Q: What does PET-OMat-S (machine-learned potential) give for MoRh3Ga2 intermetallic (P4/mmm)?
A: The ΔE_f is -0.5 eV per atom.

Q: What does HSEsol give for BaZn3Al4 intermetallic (P4/mmm)?
A: The V/N is 20 Å^3/atom.

Experimentally, unstrained ZnTe (P63mc) has a volume of 27.59 Å³/atom (diffraction).
Q: What does LDA give for wurtzite zinc telluride (P63mc) (+3% uniaxial deformation along [0001])?
A: The V/N is 27 Å^3/atom.

Q: What does r2SCAN give for Pt2AuCu2 intermetallic (C2/m)?
A: The avg. distance from Pt to its 12 NNs is 2.731 Å.

Task: estimate the PBEsol result for BaGa intermetallic (Imma).
Answer: electron-phonon coupling constant λ 0.703 and electron mean free path at 300 K 2.683 nm

Q: What does WC give for NbRuGe (niobium ruthenium germanide) (P-6m2)?
A: The ΔE_f is -0.4 eV per atom.

Q: What does r2SCAN give for TaVSn intermetallic (Imma)?
A: The lattice constant a is 5.101 Å, the cell length b is 5.646 Å, the unit-cell edge length c is 7.259 Å, the mass per unit volume is 11.14 g/cm³, the average distance from each atom to its closest neighbor is 2.707 Å and the avg. distance from Sn to its 12 NNs is 2.880 Å.

Task: estimate the M06-SX result for In2SnTe (indium tin telluride) (I-42d).
Answer: computed VBM–CBM gap 0.4 eV

Q: What does PBEsol+SOC give for Ti2CoAl3 intermetallic (R-3m)?
A: The computed VBM–CBM gap is 0.0 eV.

Task: estimate the PET-OMAD-S (machine-learned potential) result for half-Heusler BiPtSc.
Answer: V/N 22 Å^3/atom

Q: What does RPA@r²SCAN give for hexagonal close-packed zinc (relaxed from Cmcm)?
A: The total energy relative to the hexagonal close-packed (A3) phase is 0.14 meV per atom.

Q: What does SCAN give for CoIn4 intermetallic (Pm-3m)?
A: The DOS within ~0.2 eV of E_F is 0.408 states/eV per atom.

Task: estimate the OFR2 result for SrCa2Si (P4/mmm) (on the lattice of SrCa2Ga).
Answer: DOS within ~0.2 eV of E_F 0.856 states/eV per atom and ⟨v_F⟩ 3.784 10⁵ m/s

Task: estimate the PET-OMat-S (machine-learned potential) result for AlZnAsSe (R3m).
Answer: incompressibility 60 GPa

Task: estimate the N12-SX result for Sc3GaN4 (scandium gallium nitride) (Cmmm).
Answer: computed E_g (direct) 1.570 eV

Q: What does vdW-DF3-opt1 give for GeSc2Se4 (R3m) (remark: doubtful: it includes the strain energy of another functional's geometry)?
A: The ΔE_f is -1.3 eV per atom.

Task: estimate the LDA result for Zr2CO (R-3m).
Answer: ΔE_f -2.1 eV per atom

Q: What does PBEsol+DMFT give for PdLaSiN (P4/nmm)?
A: The largest local d moment surviving at long times in the paramagnet is 0.023 μB, the max. d-shell μ_inst is 0.750 μB and the quasiparticle mass enhancement is 1.008.

As measured, unstrained ZnGeP2 (I-42d) has a volume of 20.05 Å³/atom (diffraction).
Q: What does PBEsol give for chalcopyrite zinc germanium phosphide ((110) in-plane biaxial strain of -1%)?
A: The V/N is 19 Å^3/atom.

Q: What does BLYP give for BiSn3Cd3As2Sb3 (Cm) (remark: doubtful: it includes the strain energy of another functional's geometry)?
A: The mixing energy relative to CdSnAsSb and CdSnBiSb in the R3m structure is 1.097 meV per atom.

Q: What does LAK give for MgScCu4 (F-43m) (remark: doubtful: it includes the strain energy of another functional's geometry)?
A: The ΔE_f is -0.2 eV per atom.

Task: estimate the LDA result for tantalum ditelluride (R3m).
Answer: lowest zone-center optical phonon frequency (negative if imaginary) 103.5 cm^-1

Q: What does HSE06 give for SnPb3S2Se2 (Cmmm)?
A: The V/N is 28 Å^3/atom.

Q: What does LDA give for ScAgZnAl (F-43m)?
A: The ⟨v_F⟩ is 7.966 10⁵ m/s, the Hill-averaged shear modulus G_H is 40.50 GPa, the E_Hill is 108.3 GPa, the second-order elastic constant C11 is 136.3 GPa, the second-order elastic constant C12 is 98.26 GPa and the second-order elastic constant C44 is 66.73 GPa.

Task: estimate the HSE06 result for Co3Ge (cobalt germanide) (Pm-3m).
Answer: lowest zone-center optical phonon frequency (negative if imaginary) 178.8 cm^-1

Task: estimate the AM05 result for BaAgAl2 intermetallic (R-3m).
Answer: V/N 26 Å^3/atom

Q: What does r2SCAN give for delafossite YCuO2 (R-3m) (+1% uniaxial strain along [11-20]) (remark: without LO-TO splitting)?
A: The highest phonon wavenumber at q = 0 (without LO–TO splitting) is 678 cm^-1.

Task: estimate the PET-OMat-S (machine-learned potential) result for CsKHgTe (cesium potassium mercury telluride) (F-43m).
Answer: polycrystalline longitudinal elastic wave velocity v_l 1.968 km s⁻¹, S-wave velocity of the polycrystalline material 1.045 km s⁻¹ and elastic Debye temperature θ_D 99.52 K

Q: What does SCAN+rVV10 give for HgSnSeTe (Pmc21)?
A: The DOS within ~0.2 eV of E_F is 0.270 states/eV per atom.

Q: What does r2SCAN give for CaTiNiAs2 (calcium titanium nickel arsenide) (I-4m2)?
A: The V/N is 19 Å^3/atom.

Q: What does PBEsol give for LaNaOSe (P4/nmm) (on the lattice of LaAgOSe)?
A: The lowest zone-center optical phonon frequency (negative if imaginary) is 80.63 cm^-1, the mean clamped-ion dielectric constant is 5.669, the n_avg (long-wavelength limit, mean over directions) is 2.381 and the birefringence (n_e − n_o) is -0.118.

Task: estimate the PET-OMAD-S (machine-learned potential) result for K2LuTlI6 (potassium lutetium thallium iodide) (R3) (remark: without LO-TO splitting).
Answer: highest phonon wavenumber at q = 0 (without LO–TO splitting) 112 cm^-1